LDA run on r-BN in #160, under 1 GPa pressure finished: volume = 8.3 Å³ per atom [expt.: BN (F-43m) at ambient pressure: volume 5.91 Å³/atom (diffraction)]
r2SCAN+SOC run on HgGa2PbBr4 in #12 finished: volume = 30.9 Å³ per atom
PET-MAD-S 1.6 (machine-learned potential) run on BaVN3 in Cmcm, at 16 GPa finished: volume = 13.7 Å³ per atom
MACE-MPA-0 (machine-learned potential) run on BeZnSn2As4 in I-42m finished: volume = 24.4 Å³ per atom
HSE06 run on TiAu4 in #87, +2.4% (110) biaxial strain finished: volume = 17.2 Å³ per atom
optB86b-vdW run on La2PtPdP2 in #187 finished: volume = 20.9 Å³ per atom
r2SCAN run on HfNbSi2C4 in #156, -2.25% (0001) biaxial strain finished: volume = 12.3 Å³ per atom
SevenNet-0 (machine-learned potential) run on ScAg5 in #216 finished: volume = 19.3 Å³ per atom
r2SCAN+rVV10 run on SrTiO3 in #74 finished: volume = 11.8 Å³ per atom [expt.: SrTiO3 (Pm-3m): volume 11.91 Å³/atom (diffraction)]
WC run on ScGaAl2N4 in P-42m, -4.5% uniaxial strain along [001] finished: volume = 11.6 Å³ per atom
HSE06 run on chalcopyrite AgGaSe2 in #122, +1.6% uniaxial deformation along [110] finished: volume = 25.2 Å³ per atom [expt.: unstrained AgGaSe2 (I-42d): volume 24.42 Å³/atom (diffraction)]
r2SCAN+rVV10 run on CoB in Pnma, -1.5% biaxial strain in the (010) plane finished: volume = 7.4 Å³ per atom [expt.: unstrained CoB (Pnma): volume 7.86 Å³/atom (diffraction)]
r2SCAN+SOC run on TiAu4Al in Cmmm finished: volume = 16.4 Å³ per atom
HSE06 run on NbN in #221 finished: volume = 12.5 Å³ per atom [expt.: NbN (Fm-3m): volume 10.52 Å³/atom (diffraction)]
PBEsol run on ScInSe2 in #194 finished: volume = 24.1 Å³ per atom
r2SCAN run on CaZnGe2 in #166 finished: volume = 21.1 Å³ per atom
SevenNet-0 (machine-learned potential) run on Sr2ZnO3 in #71 finished: volume = 15.0 Å³ per atom
TM run on TaGa2Al in #139 finished: volume = 15.3 Å³ per atom
PBEsol run on Mg2Zn2SnWO8 in C2/m finished: volume = 11.5 Å³ per atom
r2SCAN+rVV10 run on rhombohedral V2O3 finished: volume = 9.9 Å³ per atom [expt.: volume 9.86 Å³/atom (diffraction)]
HSE06 run on CsRb2SbF6 in #146 finished: volume = 22.5 Å³ per atom
MACE-MPA-0 (machine-learned potential) run on HfSiO4 in P63mc finished: volume = 23.4 Å³ per atom [expt.: HfSiO4 (I41/amd): volume 10.73 Å³/atom (diffraction)]
HSE06+D3(BJ) run on HgB2C8P8 in #164 finished: volume = 23.4 Å³ per atom
r2SCAN run on TlHF2 in #166, +0.5% uniaxial deformation along [0001] finished: volume = 19.4 Å³ per atom